V_{Te}[0] (site 6 of 8) in monoclinic Cd3Hg4Te8Zn (Pm, monoclinic) (32-atom supercell, referenced to the pure elements) was studied in DFT-PBEsol, where its formation energy equals 1.84 eV.

the tetragonal Hf5N4 (100) surface (I4/m, tetragonal) (film thickness 14.2 Å) was studied in DFT-HSE06, where its mean density of states in a window of roughly ±0.2 eV centred on EF equals 0.361 states/eV per atom.

monoclinic Al9Co2Y3 (C2/m, monoclinic) was studied in DFT-r2SCAN, where its unit-cell parameter a equals 10.52 Å, its lattice constant b equals 12.09 Å and its c-axis length equals 4.254 Å.

Ba2Sr2Zn (I4/mmm) was studied in DFT-HSE06 (remark: doubtful: it includes the strain energy of another functional's geometry), where its formation energy per atom equals -0.07 eV/atom.

Within DFT-r2SCAN, Zr_{Ta} (site 2 of 2) in triclinic C4MoTa4V (P-1, triclinic) (substituted fraction x = 1/12) is found to have a substitutional energy of -0.15 eV.

Within DFT-PBEsol, the monoclinic FeSe2Tl (100) surface (C2/m, monoclinic) (film thickness 10.3 Å) (remark: not the ground state; doubtful) is found to have a workfunction of 4.02 eV.

Within DFT-r2SCAN, the (10-11) surface of Y4Pd2Ag (R-3m) (4.2 Å film) is found to have a calculated Eg of 0.00 eV.

K2LiAgSe2 (P-4m2) was studied in DFT (LDA), where its ΔH_mix relative to KAgSe (P4/nmm) and KLiSe (P4/nmm) equals -12.72 meV atom⁻¹.

Nb_{As}[0] in triclinic AsNbO4 (P-1, triclinic) (36 atoms per supercell) was studied in DD-r2SCANH, where its calculated width of the largest electronic gap close to EF equals 2.217 eV, its calculated highest occupied to lowest unoccupied eigenvalue gap equals 1.373 eV, its net μ_spin per cell equals 2 μB and its maximum atom-resolved spin moment equals 0.673 μB.

monoclinic Ga2SSeTe (Cc, monoclinic) was studied in DFT-PBEsol, where its calculated Eg equals 1.47 eV.

monoclinic Ge4Ni3Pt (Pm, monoclinic) was studied in PET-OMat-S (machine-learned potential), where its formation energy per atom equals -0.33 eV/atom.

Within r2SCAN+rVV10, trigonal Cl6InNiRb (P312, trigonal) is found to have a maximum atom-resolved spin moment of 1.628 μB.

Within MS1, an atomically thin sheet of hexagonal MoTe2 (P63mc, hexagonal) (1 layer thick) is found to have an EA of 3.84 eV. When MoTe2 (P63/mmc) is measured, the electron affinity is 4.14 eV (film, 5.6 nm, UPS valence edge combined with the Tauc gap).

Within DFT-r2SCAN, monoclinic Au3La2Ni3Pd (Cm, monoclinic) is found to have a mean density of states in a window of roughly ±0.4 eV centred on EF of 0.541 states/eV per atom.

Within DFT-HSE06, Al_{Zn} in tetragonal F6MgRb2Zn (P4/mmm, tetragonal) (substituted fraction x = 1/4) is found to have a calculated width of the largest electronic gap close to EF of 7.434 eV and a calculated highest occupied to lowest unoccupied eigenvalue gap of 0.000 eV.

Within B3PW91, 3R-Se2W is found to have a calculated Eg of 1.95 eV. Experiment gives Se2W (2H, P63/mmc) a band gap of 1.3 eV (time-resolved ARPES).